{"formula": "AuBaSi", "sg": "P63/mmc", "xc": "r2SCAN", "heat of formation [eV/atom]": -0.67}
{"formula": "CuRu3Y2", "sg": "R-3m", "xc": "HSE06", "remark": "doubtful: it includes the strain energy of another functional's geometry", "heat of formation [eV/atom]": -0.30}
{"formula": "HP-clinoenstatite magnesium metasilicate", "case": "under 8 GPa pressure", "xc": "PET-MAD-S 1.6 (machine-learned potential)", "remark": "without LO-TO splitting", "top zone-centre optical mode [cm^-1]": 1085, "measured": "MgSiO3 (R-3) at ambient pressure: highest zone-centre phonon 802 cm⁻¹ (powder, 293 K, Raman spectroscopy)"}
{"formula": "hexagonal zinc metatitanate", "case": "ε_biax = -1.2% in the (0001) plane", "xc": "r2SCAN", "static dielectric constant": 22.8, "measured": "unstrained ZnTiO3 (R-3): static permittivity 20 (at 1 MHz)"}